Computed values

monoclinic Eu₂CmTaO₆ (space group P2₁/c, #14) | DFT-r2SCAN | electrons per atom (filled shells, Eu 5d) 0.8 | band centre from the valence band top (filled shells, Eu 5d) -5.77 eV | electrons per atom (filled shells, Eu 4f) 6.9 | band centre from the valence band top (filled shells, Eu 4f) -0.12 eV | electrons per atom (filled shells, Cm 6d) 1.2 | band centre from the valence band top (filled shells, Cm 6d) -6.06 eV
orthorhombic LiBr·H₂O (space group Pmma, #51) | r2SCAN+rVV10 | energy above hull 0.0 meV/atom | cohesive energy 3.49 eV/atom | density 2.79 g/cm³; vs expt.: LiBr(H2O) (phase not stated): density 2.51 g/cm³
BaPdAl (space group P4/nmm) | r2SCAN+rVV10 | permittivity at 633 nm (ε1) -10 | permittivity at 633 nm (ε2) 13
Mg2CoGa8 (space group P4/mmm) | DFT-r2SCAN | reflectance (450 nm) 75 % | reflectance (550 nm) 77 % | reflectance (633 nm) 77 % | reflectance (650 nm) 76 %
cubic CdSe₈Zn₇ (space group F4̄3m, #216) | DFT-r2SCAN | r2SCAN gap without the coupling 1.68 eV
monoclinic Li₃Mg₂O₆Pu (space group C2/m, #12) | r2SCAN+U | calculated least direct gap 2.04 eV | calculated band gap with spin-orbit coupling 1.97 eV
orthorhombic HgKNaS₂ (space group Cmme, #67) | r2SCAN with spin–orbit coupling | valence spin splitting 0.00 meV | valence spin splitting coefficient α 0.00 eV Å | conduction spin splitting 0.00 meV | conduction spin splitting coefficient α 0.00 eV Å
monoclinic C₁₆H₁₈O₈Zn (space group C2, #5) | r2SCAN+rVV10 | volume 9 Å³ per atom; vs expt.: volume 9.50 Å³/atom (296 K, diffraction)